{"formula": "orthorhombic MgSiN2", "xc": "hybrid DFT (HSE06)", "cell volume per atom [A^3/atom]": 11}
{"formula": "orthorhombic Li2GaAl3O4N2", "sg": "Pmc21", "xc": "r²SCAN+rVV10", "cell volume per atom [A^3/atom]": 10}
{"formula": "rhombohedral CuAl3O6", "sg": "R3", "xc": "r²SCAN+U", "cell volume per atom [A^3/atom]": 9}
{"formula": "monoclinic AlIrCl6", "sg": "C2/c", "xc": "r²SCAN+rVV10", "cell volume per atom [A^3/atom]": 26}
{"formula": "NiIrSb2", "sg": "P-3m1", "xc": "DFT (r2SCAN)", "cell volume per atom [A^3/atom]": 18}
{"formula": "monoclinic Al2Ge5O13", "sg": "P2/m", "xc": "r²SCAN+rVV10", "cell volume per atom [A^3/atom]": 9}
{"formula": "tetragonal Y2AsO2", "sg": "P42/mnm", "xc": "DFT (r2SCAN)", "cell volume per atom [A^3/atom]": 19}
{"formula": "monoclinic TmLuO2(O2)", "sg": "P21/m", "xc": "DFT (r2SCAN)", "cell volume per atom [A^3/atom]": 12}
{"formula": "monoclinic BeB2O4", "sg": "Pc", "xc": "hybrid DFT (HSE06)", "cell volume per atom [A^3/atom]": 7}
{"formula": "orthorhombic Hf3AlBiN2", "sg": "Pmma", "xc": "DFT (r2SCAN)", "cell volume per atom [A^3/atom]": 16}
{"formula": "CaO", "measured": "volume = 13.92 Å³/atom (298 K, diffraction)", "xc": "DFT (r2SCAN)", "cell volume per atom [A^3/atom]": 14}
{"formula": "trigonal Al2GeTe2", "sg": "P-3m1", "xc": "r²SCAN+rVV10", "cell volume per atom [A^3/atom]": 29}
{"formula": "GaVO4", "sg": "R-3", "xc": "r²SCAN+rVV10", "cell volume per atom [A^3/atom]": 12}
{"formula": "hexagonal Ba3Cu2O", "sg": "P-6m2", "xc": "r²SCAN+rVV10", "cell volume per atom [A^3/atom]": 28}
{"formula": "triclinic Ni2Mo3O11", "sg": "P-1", "xc": "r²SCANh", "cell volume per atom [A^3/atom]": 12}
{"formula": "orthorhombic In2SbAs", "sg": "P212121", "xc": "r²SCAN+rVV10", "cell volume per atom [A^3/atom]": 33}
{"formula": "cubic NaPd2", "sg": "Fd-3m", "xc": "DFT (r2SCAN)", "cell volume per atom [A^3/atom]": 18}
{"formula": "hexagonal TaNb2N3", "sg": "P-6m2", "xc": "DFT (PBEsol)", "cell volume per atom [A^3/atom]": 11}
{"formula": "Zr2SnO6", "sg": "P42/mnm", "xc": "DFT (r2SCAN)", "cell volume per atom [A^3/atom]": 13}
{"formula": "Co4NbTe4", "sg": "I4/m", "case": "no spin", "xc": "DFT (r2SCAN)", "cell volume per atom [A^3/atom]": 19}
{"formula": "Pd2RhTe3", "sg": "Pnma", "xc": "DFT (r2SCAN)", "cell volume per atom [A^3/atom]": 21}
{"formula": "C4HB3N3", "sg": "R-3m", "xc": "r²SCAN+rVV10", "cell volume per atom [A^3/atom]": 8}
{"formula": "tetragonal Fe3Cd", "sg": "P42/mcm", "xc": "DFT (r2SCAN)", "cell volume per atom [A^3/atom]": 14}
{"formula": "monoclinic Lu4Si9O3N14", "sg": "Cm", "xc": "DFT (r2SCAN)", "cell volume per atom [A^3/atom]": 12}
{"formula": "monoclinic Cu3HfO4", "sg": "C2/m", "xc": "DFT (r2SCAN)", "cell volume per atom [A^3/atom]": 13}
{"formula": "triclinic Ba2V2O7", "sg": "P-1", "xc": "DFT (r2SCAN)", "cell volume per atom [A^3/atom]": 16}
{"formula": "hexagonal CsPaAs2", "sg": "P63/mmc", "xc": "DFT (r2SCAN)", "cell volume per atom [A^3/atom]": 33}
{"formula": "BaPb2As2", "sg": "R-3m", "xc": "rev-vdW-DF2", "cell volume per atom [A^3/atom]": 32}
{"formula": "cubic Y4Rh3Pt9", "sg": "Pm-3n", "xc": "DFT (r2SCAN)", "cell volume per atom [A^3/atom]": 17}
{"formula": "triclinic LuY2CuO6", "sg": "P-1", "xc": "DFT (r2SCAN)", "cell volume per atom [A^3/atom]": 13}
{"formula": "orthorhombic K2Pt2Te", "sg": "Fmmm", "xc": "r²SCAN+rVV10", "cell volume per atom [A^3/atom]": 28}
{"formula": "tetragonal Mg3Sc(AsO4)(SO4)3", "sg": "P-4m2", "xc": "DFT (r2SCAN)", "cell volume per atom [A^3/atom]": 11}